Computed values

| Compound | Space group | Case | experimental value | Method | Remark | Result |
|---|---|---|---|---|---|---|
| ordered AgZnAl0.5Ga0.5S3 | P1 | - | - | GGA-PBEsol | doubtful | average ε_∞ 6.672; static refractive index n(0) averaged over directions 2.583 |
| Mg3ZnO4 | Pmmm | at 8 GPa | - | SCAN+rVV10 | - | calculated band gap E_g 4.0 eV |
| CoB (cobalt monoboride) | Pnma | (010) plane strained biaxially by +3%, remaining dimensions unchanged | - | r²SCAN | - | electronic density of states near the Fermi level (within about 0.2 eV) 0.277 states/eV per atom; strain energy E_s 28.91 meV atom⁻¹; half-trace of the in-plane stress tensor (compression negative) 18.86 GPa |
| RuPSe | P21/c | - | - | HSE | - | calculated band gap E_g 0.9 eV |
| Rb2SbF5 | Cmcm | - | - | r²SCAN | doubtful | directional harmonic mean hole mass ⟨1/m_h*⟩⁻¹ 7.247 m0 |
| ordered Mg0.4Zn0.6S0.6Se0.4 | R3m | - | - | GGA-PBEsol | - | lowest ω_opt(Γ) (< 0 if imaginary) 35.71 cm-1 |
| SrAu5 | P6/mmm | - | - | LDA | - | lowest ω_opt(Γ) (< 0 if imaginary) 39.31 cm-1 |
| Si3C | P-4m2 | +0.8% biaxial strain parallel to (001) | - | GGA-PBEsol | doubtful | isotropically averaged Drude plasma energy 1.855 eV; unscreened plasma frequency along c 1.508 eV; orientationally averaged ρλ figure of merit 67.27 10⁻¹⁶ Ω m²; c-axis resistivity scaling figure of merit (ρ_0λ) 99.45 10⁻¹⁶ Ω m² |
| Zn3AuSr | I4mm | - | - | PET-OMAD-S (machine-learned potential) | - | C44 24.63 GPa; Voigt-Reuss-Hill Poisson ratio ν_VRH 0.370; longitudinal wave speed c_L in a polycrystal 3.260 km s⁻¹; shear sound speed (polycrystalline) 1.479 km s⁻¹; θ_D^el 182.7 K |
| IrV2Ti | F-43m | - | - | GGA-PBEsol | without LO-TO splitting | top zone-centre optical mode 299 cm-1 |
| La2Pd2SnAs | P-6m2 | - | - | GGA-PBEsol | - | ρλ perpendicular to the c-axis 24.03 10⁻¹⁶ Ω m²; c-axis resistivity scaling figure of merit (ρ_0λ) 25.15 10⁻¹⁶ Ω m²; Voigt-Reuss-Hill Poisson ratio ν_VRH 0.336; longitudinal wave speed c_L in a polycrystal 4.048 km s⁻¹; shear sound speed (polycrystalline) 2.011 km s⁻¹; θ_D^el 235.0 K |
| K2Se | Pnma | - | - | r²SCAN | - | lowest ω_opt(Γ) (< 0 if imaginary) 34.68 cm-1; average ε_∞ 3.408; static refractive index n(0) averaged over directions 1.846 |
| ordered ScSi1.5Ge0.5 | R-3m | - | - | GGA-PBEsol | - | c-axis resistivity scaling figure of merit (ρ_0λ) 9.952 10⁻¹⁶ Ω m² |
| GaV2 | I4/mmm | - | - | LDA | - | volume per atom 13 Å³/atom |
| BiSb3O6 | Pc | - | - | r²SCAN | - | average distance between Bi and its 5 nearest neighbours 2.307 Å; average distance between Sb and its 5 nearest neighbours 2.241 Å |
| Cd3HgS4 | R3m | - | - | Stillinger-Weber (force field) | - | volume per atom 25 Å³/atom |
| LiH | R3m | - | LiH (Fm-3m): volume = 8.16 Å³/atom (diffraction) | HSE | - | volume per atom 8 Å³/atom |
| FeMn5 | P-62m | +2.25% [11-20]/[1-100] shear strain | - | MEAM (force field) | without LO-TO splitting | top zone-centre optical mode 238 cm-1 |
| Al3B2As5 | Imm2 | (100) plane strained biaxially by +3%, remaining dimensions unchanged | - | GGA-PBEsol | - | strain energy E_s 23.63 meV atom⁻¹; half-trace of the in-plane stress tensor (compression negative) 6.294 GPa |
| AuIr3 | Cmmm | at the lattice parameters of Pt3Au | - | HSE | - | calculated band gap E_g 0.0 eV |
| ZnAgMg | Imma | - | - | SCAN | - | electronic density of states near the Fermi level (within about 0.2 eV) 0.239 states/eV per atom |
| Na2YSbS4 | P2/m | - | - | r²SCAN | without LO-TO splitting | top zone-centre optical mode 278 cm-1 |
| ordered Mg0.5Hg0.5SnAs1.5P0.5 | P1 | +0.75% biaxial strain parallel to (001) | - | GGA-PBEsol | - | strain energy E_s 0.600 meV atom⁻¹; half-trace of the in-plane stress tensor (compression negative) 0.478 GPa |
| PbPtLi2Sr | I4mm | - | - | LDA | doubtful: it includes the strain energy of another functional's geometry | E_form -0.4 eV per atom |
| Ru3Zr5 | P4/mmm | at the lattice parameters of Ti5Ru3 | - | r²SCAN | - | avg. NN distance r_NN 2.651 Å; mean radius of the first coordination shell around the zirconium site 2.858 Å |
| Sn3CaSe4 | Pm-3m | - | - | HISS | - | calculated band gap E_g 0.0 eV |
| Cr2Pt3 | I4/mmm | - | - | GGA-PBEsol | - | electronic density of states near the Fermi level (within about 0.2 eV) 0.995 states/eV per atom; spin polarisation near the Fermi level 6.12 %; largest local spin magnetic moment μ_spin 0.317 μB |
| ZnCuNiMg | F-43m | pressurized to 10 GPa | - | r²SCAN | - | volume per atom 12 Å³/atom |
| AuTa4C2P | P-6m2 | - | - | PET-OMat-S (machine-learned potential) | - | E_form -0.6 eV per atom |
| CdMg4S2Se3 | R3m | - | - | r2SCAN+D3(BJ)-ATM | - | electron band mass 0.24 m0 |
| ZnCuY2As2O2 | P-4m2 | - | - | HSE | - | electronic density of states near the Fermi level (within about 0.2 eV) 0.149 states/eV per atom |
| PtSeSO8 | Cm | - | - | r2SCAN+rVV10 | - | calculated band gap E_g 2.2 eV |